{"compound": "AgCo5Ni4", "space_group": "P3m1, no. 156", "method": "GGA-PBE", "density of states within about 0.2 eV of the Fermi level [states/eV per atom]": 1.011, "spin polarisation near the Fermi level [%]": -68.67, "largest spin moment on one atom [μB]": 1.768}
{"compound": "Li2PbPAs", "space_group": "P4mm", "method": "GGA-PBEsol", "density of states within about 0.2 eV of the Fermi level [states/eV per atom]": 0.396}
{"compound": "Au3PdSn", "space_group": "P3m1, no. 156", "system": "under biaxial strain of -0.75% in the (0001) plane", "method": "PW91", "density of states within about 0.2 eV of the Fermi level [states/eV per atom]": 0.432}
{"compound": "AgIn2Sn2", "space_group": "I4mm, no. 107", "system": "under biaxial strain of -2.25% in the (001) plane", "method": "GGA-PBEsol", "density of states within about 0.2 eV of the Fermi level [states/eV per atom]": 0.454}
{"compound": "Heusler MnNi2Sn", "system": "under biaxial strain of +0.8% in the (111) plane", "method": "rSCAN", "density of states within about 0.2 eV of the Fermi level [states/eV per atom]": 0.508, "mean Fermi velocity [10⁵ m/s]": 5.667, "spin polarisation near the Fermi level [%]": -22.72, "largest spin moment on one atom [μB]": 3.847}
{"compound": "CuF4Sb", "space_group": "Cmmm, no. 65", "method": "GGA-PBE", "remark": "doubtful", "density of states within about 0.2 eV of the Fermi level [states/eV per atom]": 0.341}
{"compound": "Ti", "space_group": "Fm-3m", "method": "LDA (VWN)", "density of states within about 0.2 eV of the Fermi level [states/eV per atom]": 1.658, "mean Fermi velocity [10⁵ m/s]": 3.608}
{"compound": "Br2MoN2Nb", "space_group": "P-6m2, no. 187", "method": "GGA-PBE", "density of states within about 0.2 eV of the Fermi level [states/eV per atom]": 0.524}
{"compound": "MnFe3", "space_group": "P4/mmm", "method": "GGA-PBEsol", "density of states within about 0.2 eV of the Fermi level [states/eV per atom]": 1.036, "mean Fermi velocity [10⁵ m/s]": 2.418, "spin polarisation near the Fermi level [%]": 41.88, "largest spin moment on one atom [μB]": 2.251}
{"compound": "Ni2CuSn", "space_group": "Amm2", "system": "+1.12% shear strain between [010] and [001]", "method": "GGA-PBE", "density of states within about 0.2 eV of the Fermi level [states/eV per atom]": 0.630, "energy relative to the unstrained cell [meV/atom]": 0.234, "shear stress [GPa]": 0.524}
{"compound": "CoPd", "space_group": "P-6m2, no. 187", "experiment": "CoPd (alloy, Fm-3m): ordered moment = 2 μB (for Co, neutron diffuse scattering)", "method": "GGA-PBEsol", "density of states within about 0.2 eV of the Fermi level [states/eV per atom]": 1.000, "mean Fermi velocity [10⁵ m/s]": 3.433, "spin polarisation near the Fermi level [%]": -72.86, "largest spin moment on one atom [μB]": 1.926}
{"compound": "perovskite EuO3Ti", "space_group": "Pm-3m, no. 221", "method": "GGA-PBE", "remark": "doubtful", "density of states within about 0.2 eV of the Fermi level [states/eV per atom]": 0.777, "spin polarisation near the Fermi level [%]": 73.69}
{"compound": "Ba2BiNbO6", "space_group": "P4/mmm, no. 123", "system": "6 GPa", "method": "rSCAN", "remark": "doubtful", "density of states within about 0.2 eV of the Fermi level [states/eV per atom]": 0.129}
{"compound": "BaScInSi2", "space_group": "Cmmm", "system": "+2.4% biaxial strain in the (001) plane", "method": "GGA-PBE", "density of states within about 0.2 eV of the Fermi level [states/eV per atom]": 0.479, "mean in-plane stress, positive in tension [GPa]": 0.832}
{"compound": "Heusler Co2SnTi", "method": "LDA", "remark": "doubtful", "density of states within about 0.2 eV of the Fermi level [states/eV per atom]": 0.747}
{"compound": "CuTa", "space_group": "C2/m, no. 12", "method": "GGA-PBE", "density of states within about 0.2 eV of the Fermi level [states/eV per atom]": 0.749}